First-principles data

PBEsol gives Li₆S₂HBr (C2) a calculated bandgap energy of 3.0 eV.
PBE+D3(BJ) gives ZrSSe (P3m1) a density of 4.849 g/cc, a mean nearest-neighbour (NN) spacing of 2.598 angstrom, a unit cell dimension a of 3.686 angstrom, a unit-cell parameter c of 5.885 angstrom and an average Zr-site bond length (6 nearest neighbors) of 2.622 angstrom.
PBE predicts that MoNbN₂ (P-3m1) has a lowest zone-center optical phonon frequency (negative if imaginary) of 188.0 cm^-1.
HSE06@PBE predicts that InYN₂ (P4/nmm) (+0.8% axial strain in the [110] direction) has a calculated bandgap energy of 1.7 eV.
LDA predicts that Mn2P2S3Se3 (Cm) has a largest single-site spin moment (m_max) of 4.414 μ_B. Experimentally, MnPS1.5Se1.5 (alloy, layered rhombohedral, MnPSe3 type, R-3) has an ordered moment of 4.37 μB (for Mn, 15 K, neutron magnetic PDF).
PBEsol predicts that Ge₂SiC (P-4m2) has a volume of 16 Å³ per atom.
rev-vdW-DF2 predicts that PdPt₇GeSi₇ (Pm) (+0.75% axial strain in the [001] direction) has a calculated bandgap energy of 0.0 eV.
PET-OMat-S+D3(BJ) (machine-learned potential) predicts that Ga₃InSe₃S (P3m1) (+4.5% [11-20]/[0001] shear strain) has a strain energy per atom of 1.403 meV atom⁻¹ and a stress in shear of 0.375 GPa.